Computed values

When alpha-lithium metagallate (uniaxially strained by +2.4% along [11-20]) is calculated with PBEsol, the effective mass of electrons is 0.39 m_0. When CuIn2Se3Br (P1, No. 1) is calculated with PBE, the effective mass of electrons is 0.16 m_0. When tau-Zr2Co21B6 is calculated with rVV10, the computed band-gap energy is 0.00 eV. We ran PBE on BaTi3O6 (P4/mmm, No. 123) and found that its magnetic moment per atom is 0.17 μB/atom. We ran LDA on tin antimonide (P-6m2, No. 187) (at the lattice parameters of PbSb) and found that its electronic density of states near the Fermi level (within about 0.2 eV) is 0.582 states/eV per atom. We ran r2SCAN+rVV10 on In2AlAs3 (P3m1, No. 156) and found that its volume is 26.3 A^3/atom. When Mg4As2O9 (P-3, No. 147) (P-3 configuration, 67% heteroatomic pairs) is calculated with optB86b-vdW (remark: doubtful: it includes the strain energy of another functional's geometry), the energy relative to the P-3c1 ordering with 50% unlike pairs is 54.14 meV/atom. We ran SevenNet-l3i5+D3(BJ) (machine-learned potential) on Ca2SiCO6 (R32, No. 155) and found that its E_f is -2.54 eV/atom. We ran MACE-MPA-0 (machine-learned potential) on Ni3Zn (Pm-3m, No. 221) (at the lattice parameters of Ni3Si) and found that its polycrystalline longitudinal sound velocity is 6.103 km/s, its polycrystalline transverse sound velocity is 3.018 km/s and its Debye temperature (elastic) is 456.7 K. When tetragonal lead(II) titanate is calculated with revPBE, the computed minimum vertical band gap is 2.289 eV. When Ba2PbSnO6 (P4/mmm, No. 123) (biaxially strained by -0.5% in the (001) plane) is calculated with PBEsol, the volume is 14.7 A^3/atom. When ScInN2 (R-3m, No. 166) is calculated with PBE, the effective mass of electrons is 0.71 m_0. When Li2TaNbO6 (R3, No. 146) is calculated with revPBE (remark: doubtful), the effective mass of electrons is 1.25 m_0. We ran PBE on PtPdTi2Ge4 (Pm) (on the lattice of PtPdNi2Ge4) and found that its average distance from each atom to its closest neighbor is 2.537 Å and its Ti-site bond length averaged over the 10 nearest neighbours is 2.697 Å. When GaInSiGeO7 (P1, No. 1) is calculated with MACE-MPA-0 (machine-learned potential), the K0 is 133 GPa. We ran HSE06@PBE on Mo2Se3Te (Pmm2) (-2.25% biaxial strain in the (010) plane, other dimensions held) and found that its computed band-gap energy is 0.91 eV. Experiment gives Mo2Se3Te (alloy, P63/mmc) an optical gap of 1.42 eV (1 layer, photoluminescence peak).